Simulation summary

| Compound | Space group | Case | Theory | Atomic volume [A^3/atom] | experimental value |
|---|---|---|---|---|---|
| Ga6AlP2As5 | Cm | - | SevenNet-l3i5 (machine-learned potential) | 22.8 | - |
| trigonal ordered Hf<sub>0.5</sub>Ti<sub>0.5</sub>S<sub>2</sub> | P-3m1 | +2.4% uniaxial strain along [0001] | PBE+D3(BJ) | 20.3 | - |
| wurtzite gallium nitride | - | +0.5% biaxial strain in the (0001) plane | GFN1-xTB (tight binding) | 13.1 | unstrained GaN (P63mc): volume = 11.52 Å³/atom (diffraction) |
| rhombohedral GaBP<sub>2</sub> | R3m | +0.5% uniaxial strain along [0001] | rSCAN | 16.1 | - |
| AlTaO4 | I41/a | - | GGA-PBE | 9.8 | AlTaO4 (C2/m): volume = 11.73 Å³/atom (diffraction) |
| monoclinic Hf<sub>2</sub>VPtSi<sub>4</sub> | Pm | -1% uniaxial strain along [100] | r²SCAN | 15.9 | - |
| TaNbP2 | Imm2 | -1% biaxial strain in the (010) plane | DFT-LDA | 15.1 | - |
| orthorhombic TiGeO<sub>4</sub> | Pmn2<sub>1</sub> | - | CHGNet 0.3.0 (machine-learned potential) | 10.2 | - |
| monoclinic ZrTaSe<sub>2</sub>Te<sub>2</sub> | Cm | - | PBE+D3(BJ) | 24.6 | - |
| rock-salt yttrium arsenide | Fm-3m | - | rSCAN | 24.6 | volume = 24.21 Å³/atom (diffraction) |
| MnP-type palladium monosilicide | Pnma | - | PET-OMat-S (machine-learned potential) | 15.1 | volume = 14.51 Å³/atom (diffraction) |
| Sc4InN5 | R-3m | - | PET-MAD-S 1.6 (machine-learned potential) | 11.5 | - |
| 4H-zinc sulfide | - | +2.4% biaxial strain in the (0001) plane | DFT-LDA | 19.6 | unstrained ZnS (4-layer polytype, P63mc): volume = 19.81 Å³/atom (diffraction) |
| Ba₂TiMoO₆ | No. 225 | - | PET-OMat-S (machine-learned potential) | 13.6 | - |
| monoclinic BaSb<sub>2</sub> | P2<sub>1</sub>/m | -1.5% uniaxial strain along [010] | PET-MAD-S 1.6 (machine-learned potential) | 36.0 | - |
| w-indium nitride | - | - | GFN1-xTB (tight binding) | 17.4 | volume = 15.39 Å³/atom (diffraction) |